First-principles data

We ran vdW-DF-cx on NbMo2CrO6 in R3 (remark: doubtful) and found that its theoretical band gap is 0.00 eV. When Mg$_{2}$SeTe in R$\bar{3}$m, No. 166 is calculated with DFT (LDA), the theoretical band gap is 0.35 eV. We ran RS-DDH on hafnon (HfSiO$_{4}$) (applied [110]–[001] shear of +3%) and found that its theoretical band gap is 7.97 eV. Experimentally, unstrained HfSiO4 (amorphous) has a band gap of 6.0 eV. We ran DFT-HSE06 on ZnPdAu$_{2}$ in P4/mmm, No. 123 and found that its theoretical band gap is 0.00 eV. We ran DFT-PBEsol on ZnRuPtZr in F$\bar{4}$3m, No. 216 and found that its theoretical band gap is 0.00 eV. When CTe$_{2}$ in Pa$\bar{3}$, No. 205 (at p = 1.5 GPa) is calculated with r2SCAN-L, the theoretical band gap is 1.05 eV. When GaAuCaSr in R3m, No. 160 is calculated with DFT-r2SCAN, the theoretical band gap is 0.00 eV. When Rb$_{2}$SO$_{2}$F$_{4}$ in I4/mmm, No. 139 is calculated with DFT-HSE06, the theoretical band gap is 6.46 eV. We ran HISS on RuNb$_{2}$ in I4/mcm, No. 140 (lattice parameters set to Nb$_{2}$Fe values) and found that its theoretical band gap is 0.00 eV. When NaLaIn2Cl6 in R3 is calculated with evGW@r2SCAN, the theoretical band gap is 7.48 eV. When Al$_{2}$GaB$_{2}$Sb$_{5}$ in R3m, No. 160 is calculated with mTASK, the theoretical band gap is 0.00 eV. When KScTe$_{2}$ in P$\bar{3}$m1, No. 164 (lattice parameters set to ScAgTe$_{2}$ values) is calculated with DFT-r2SCAN, the theoretical band gap is 0.86 eV. We ran revM11 on WCl6 in R-3 (at 2 GPa) and found that its theoretical band gap is 7.42 eV. When 1:2 ordered perovskite Ta$_{2}$CaBa$_{3}$O$_{9}$ (applied [1$\bar{1}$00]–[11$\bar{2}$0] shear of +1.5%) is calculated with DSH, the theoretical band gap is 6.12 eV. We ran r2SCAN+rVV10 on Sn$_{2}$Ir$_{2}$Ba in I4/mmm, No. 139 and found that its theoretical band gap is 0.00 eV. We ran AM05 on In$_{2}$S$_{3}$ in C2/m, No. 12 ((001) in-plane biaxial strain of +1%) and found that its theoretical band gap is 0.92 eV. Measurements on unstrained In2S3 (I41/amd) find a band gap of 2.12 eV (powder, optical characterisation). We ran TM on NiCuTe in F-43m (at 5 GPa) and found that its theoretical band gap is 0.00 eV. When ZnPSeS$_{2}$ in C2/m, No. 12 is calculated with HSE06+D3, the theoretical band gap is 2.88 eV. When Na$_{2}$BrCl in P4/mmm, No. 123 is calculated with M05, the theoretical band gap is 7.12 eV. We ran MS1 on Ag$_{2}$RbCsBrCl$_{3}$ in Cm, No. 8 and found that its theoretical band gap is 2.64 eV. When ScGaK$_{2}$O$_{4}$ in P2/m, No. 10 is calculated with DFT-HSE06, the theoretical band gap is 4.94 eV. We ran DFT-HSE06 on Hg$_{5}$S$_{2}$SeTe$_{2}$ in I$\bar{4}$m2, No. 119 and found that its theoretical band gap is 0.00 eV. When ZrMg$_{2}$N$_{2}$ in P$\bar{3}$m1, No. 164 (uniaxial strain ε = -1% along [0001]) is calculated with DFT-PBEsol, the theoretical band gap is 0.00 eV. When AlRbPH in P6$_{3}$mc, No. 186 ((0001) in-plane biaxial strain of +1.5%) is calculated with rev-vdW-DF2, the theoretical band gap is 2.20 eV.